Calculated properties

ZnInGaSe4 (space group I-4); DFT (PBEsol); elastic constant C33: 55.78 GPa; elastic constant C44: 26.94 GPa; highest zone-centre vibration of the computed cell: 246.2 cm⁻¹; energy of mixing from ZnIn2Se4 and ZnGa2Se4 in the I-4 structure: 1.452 meV/atom; Poisson's ratio (Hill average): 0.266; longitudinal speed of sound in a polycrystal: 3.556 km/s
gallium mononitride (GaN); DFT (PBEsol); elastic constant C33: 383.3 GPa; elastic constant C44: 92.11 GPa; Poisson's ratio (Hill average): 0.259; Vickers hardness (empirical estimate): 16.34 GPa; longitudinal speed of sound in a polycrystal: 7.374 km/s; transverse speed of sound in a polycrystal: 4.205 km/s [measured: C33 398 GPa (wurtzite), C44 105 GPa (wurtzite), Poisson's ratio 0.23 (wurtzite), Vickers hardness 12 GPa, longitudinal speed of sound 7.8 km/s (from the single-crystal elastic constants), transverse speed of sound 4.44 km/s (from the single-crystal elastic constants)]